Computed values

Rh3 Ru7 (space group P-6m2) by GGA-PBEsol → N(E) within ~0.4 eV of E<sub>F</sub> 0.995 states/eV per atom
CsCl-type IrAl, (1 1 0) slab, d<sub>slab</sub> = 10.6 Å by PET-OMAD-S (machine-learned potential) → surface energy σ 2.1 J/m2
Mo (space group Im-3m), (111) surface, 4.5 Å film by r²SCAN → surface energy σ 3.2 J/m2; vs experimental value: Mo (Im-3m): mean surface energy 2.6 J/m²
Cr1 Se1 Te1 (space group P3m1) by rev-vdW-DF2 → N(E) within ~0.2 eV of E<sub>F</sub> 0.526 states/eV per atom, mean Fermi speed 4.307 10⁵ m/s, spin polarization ratio near the Fermi energy 55.62 %, maximum local spin moment 2.581 μ_B
Al4 Cd1 (space group R-3m), (10-11) slab, d<sub>slab</sub> = 10.0 Å by GGA-PBEsol → theoretical E<sub>g</sub> 0.0 eV
rhombohedral divanadium trioxide, (0001) slab, d<sub>slab</sub> = 9.6 Å by RPBE → E<sub>vac</sub> − E<sub>F</sub> 3.1 eV; vs experimental value: V2O3 (R-3c): work function 4.9 eV (average for clean surface)
Al1 In2 Sb3 (space group I-4m2) by r²SCAN → a-axis length 4.538 Å, unit-cell parameter c 19.32 Å
ordered Ge<sub>0.5</sub>Si<sub>0.5</sub>O<sub>2</sub> (space group Cmmm), (0 1 0) slab, d<sub>slab</sub> = 6.1 Å by GGA-PBE (remark: doubtful: it includes the strain energy of another functional's geometry) → surface energy σ 0.7 J/m2
ordered YSc<sub>0.5</sub>In<sub>0.5</sub>N<sub>2</sub> (space group R-3m) by PET-OMAD-S (machine-learned potential) → Hill-averaged shear modulus G<sub>H</sub> 101.4 GPa, aggregate Young's modulus Y (VRH) 253.2 GPa, elastic stiffness c11 323.7 GPa, elastic stiffness c12 100.0 GPa, elastic stiffness c13 87.89 GPa, elastic stiffness c33 311.5 GPa
Cd1 S2 Sn1 (space group P4/mmm), (1 1 0) slab, d<sub>slab</sub> = 5.6 Å by GGA-PBEsol → surface energy σ 0.3 J/m2
AlBN2 (space group P3m1), (11-20) surface, 4.3 Å film by GGA-PBE → ionisation energy 4.9 eV
Ag2 In3 (space group P-3m1) by MACE-MPA-0 (machine-learned potential) → V/N 24 Å^3/atom
dicesium hexachloroiridate (space group Fm-3m), (1 1 1) slab, d<sub>slab</sub> = 11.7 Å by PET-OMat-S (machine-learned potential) → surface energy σ 0.1 J/m2
GeSi5 (space group Imm2), (010) surface, 11.6 Å film, hydrogen-capped by GGA-PBEsol → ionisation energy 4.5 eV
CsCl-type RbBr (space group Pm-3m), (110) surface, 17.3 Å film by GGA-PBEsol → theoretical E<sub>g</sub> (direct) 3.716 eV; vs experimental value: bulk RbBr (rocksalt, Fm-3m): band gap 7.4 eV
ilmenite-type magnesium metagermanate, (11-20) slab, d<sub>slab</sub> = 9.8 Å by GGA-PBE (remark: doubtful: it includes the strain energy of another functional's geometry) → surface energy σ 1.3 J/m2
indium(II) selenide (space group Pnnm) by GGA-PBEsol → a-axis length 4.461 Å, b 11.08 Å, unit-cell parameter c 4.128 Å
Ge1 N4 Si2 (space group I-42d) by GGA-PBE → a-axis length 6.584 Å, unit-cell parameter c 6.680 Å, ρ<sub>calc</sub> 4.240 g/cm^3, average nearest-neighbor distance 1.768 Å, Ge–neighbour distance averaged over the 4 closest atoms 1.866 Å
ordered HfVS<sub>1.5</sub>Se<sub>2.5</sub>, nanosheet by PET-OMat-S (machine-learned potential) → heat of formation -1.1 eV/atom
Cl8 Li6 Zn1 (space group Fm-3m), Cu<sub>i</sub> (q = 0) defect, 30-atom supercell by revTPSS → theoretical gap between the highest occupied and lowest unoccupied levels 0.000 eV
Se8 Sn3 Zr1 (space group P-3m1) by PET-MAD-S 1.6+D3(BJ) (machine-learned potential) (remark: without LO-TO splitting) → highest optical phonon frequency at Γ 258 cm^-1
ZnSiSb2 (space group R3m), (11-20) surface, 4.3 Å film by GGA-PBEsol → surface energy σ 0.4 J/m2
Bi2 Ge1 Te4 (space group R-3m), nanosheet, 2 layers thick by rVV10 → theoretical E<sub>g</sub> (direct) 0.607 eV; vs experimental value: bulk Bi2 Ge1 Te4 (R-3m): band gap 0.2 eV
Cd2 Se3 Te3 Zn4 (space group P3m1), Al<sub>Cd</sub> defect (site 2 of 2), 25% Al-doped by r²SCAN → theoretical largest energy gap near the Fermi level 0.284 eV, theoretical gap between the highest occupied and lowest unoccupied levels 0.000 eV